Calculated properties

NaCu2SbS4 (I-42m) was studied in DFT-HSE06, where its calculated energy gap equals 1.63 eV. Within GW (G0W0 from r²SCAN), (H3O)MgF3·6H2O (P31c) (start: r²SCAN) is found to have a calculated energy gap of 9.95 eV. rhombohedral BiAlO3 (R3c) was studied in DFT-HSE06, where its calculated energy gap equals 4.11 eV. Within r²SCAN+rVV10, monoclinic Li₂Mo₃N₂S₄ (Cm) is found to have a calculated energy gap of 0.65 eV. tetragonal lanthanum manganese aluminum germanide La₂Mn₂AlGe₃ (I4̄m2) was studied in DFT-r2SCAN, where its calculated energy gap equals 0.00 eV. Within DFT-r2SCAN, rhombohedral gallium aluminum oxide GaAlO₃ (R3̄) is found to have a calculated energy gap of 4.98 eV. As measured, GaAlO3 (alloy, R-3c) has a band gap of 6.45 eV (film, XPS energy-loss onset). Within DFT-HSE06, tetragonal copper titanium telluride Cu₄TiTe₄ (P4̄2m) is found to have a calculated energy gap of 1.02 eV. orthorhombic silver nitrite (Imm2) was studied in DFT-HSE06, where its calculated energy gap equals 3.72 eV. rhombohedral lithium aluminum niobium oxide LiAl₂NbO₆ (R3) was studied in DFT-HSE06, where its calculated energy gap equals 5.31 eV. Within HSEsol, K4S5 (Cm) is found to have a calculated energy gap of 2.68 eV. orthorhombic Cs₂AuClF₈ (Immm) was studied in DFT-HSE06, where its calculated energy gap equals 4.60 eV. Within DFT-HSE06, tetragonal gallium aluminum arsenide Ga₃Al₂As₅ (I4̄m2) is found to have a calculated energy gap of 1.83 eV. Experiment gives Al0.40Ga0.60As (alloy, F-43m) a band gap of 1.92 eV (film, 296 K, band-edge photoluminescence peak energy, composition by AES).